First-principles data

formula & space group & case & experiment & functional & remark & result \\
\hline
CrS & P63/mmc & - & - & r2SCAN+rVV10 & not the ground state & magnetic moment 2.0 μB per atom \\
tetragonal intermetallic Zr8Ru3Zn & No. 123 & - & - & MACE-MPA-0 (machine-learned potential) & without LO-TO splitting & highest-frequency Γ mode without LO–TO splitting 208 cm⁻¹ \\
rhombohedral MgScInSiO6 & No. 146 & at the lattice parameters of MgAlInSiO6 & - & HSE06+BSE & - & n(589 nm) with excitonic effects 2.009 \\
tetragonal lutetium scandium silicide (LuScSi) & No. 139 & - & - & PBEsol & - & a-axis length 4.107 Å; lattice parameter c 14.97 Å; ρ 6.523 g/cc; average nearest-neighbor distance 2.850 Å \\
monoclinic zirconium selenide (ZrSe3) & No. 11 & +3% isotropic strain within the (001) plane & unstrained ZrSe3 (P21/m): volume 23.74 Å³/atom (diffraction) & rev-vdW-DF2 & - & atomic volume 25 Å³/atom \\
trigonal intermetallic Ti5Cu3Co2 & No. 156 & - & - & PET-OMat-S (machine-learned potential) & - & lowest optical phonon frequency at Γ (imaginary shown as negative) 32.38 cm⁻¹ \\
orthorhombic intermetallic Ca3Zn3Hg & No. 44 & - & - & PET-OMAD-S (machine-learned potential) & - & isotropic shear modulus μ (Hill approximation) 16.29 GPa; Young's modulus (Voigt–Reuss–Hill average) 42.51 GPa; Poisson's ratio (Hill) 0.305; aggregate compressional wave velocity VP 3.378 km s⁻¹; S-wave velocity of the polycrystalline material 1.791 km s⁻¹; elastic Debye temperature θD 206.2 K \\
V5In4 & I4/mmm & - & - & PBEsol & - & near-Fermi-level density of states (DOS, window half-width ≈ 0.2 eV) 0.627 states/eV per atom \\
Ga7N2As3Sb2 & R3m & - & - & PBEsol & - & atomic volume 21 Å³/atom \\
Cu2ZnSiSe4 & Pmn21 & - & - & rVV10 & - & photon energy at which the absorption coefficient reaches 10 μm⁻¹ 1.915 eV; reflectivity R(λ = 589 nm) 32.84 %; n(589 nm) 3.565; k at 589 nm 0.626; n(193 nm) 1.959; k at 193 nm 2.002 \\
trigonal intermetallic LaAu2CdGa2 & No. 164 & +3% strain along the [0001] axis, no transverse cell relaxation & - & PBEsol & doubtful & E_strain 5.366 meV atom⁻¹ \\
trigonal scandium copper indium oxide (Sc2CuInO5) & No. 156 & at a pressure of 9 GPa & - & MS1 & - & calculated energy gap 0.0 eV \\
monoclinic Sc4AsSe4 & No. 12 & - & - & TPSS & doubtful: it includes the strain energy of another functional's geometry & formation energy per atom -1.8 eV atom⁻¹ \\
LiOsF6 & R-3 & - & a = 5.106, c = 13.611 Å (299 K, synchrotron powder XRD) & HSE06 & - & lattice parameter c 13.61 Å; ρ 4.719 g/cc; average nearest-neighbor distance 1.908 Å \\
CaIrO3-type MgGeO3 & - & -0.5% isotropic strain within the (001) plane & - & optB88-vdW & - & average electron effective mass 0.29 m_e \\
monoclinic magnesium cadmium zinc telluride (Mg2Cd2ZnTe5) & No. 8 & - & - & MACE-MPA-0 (machine-learned potential) & - & bulk modulus K 36 GPa \\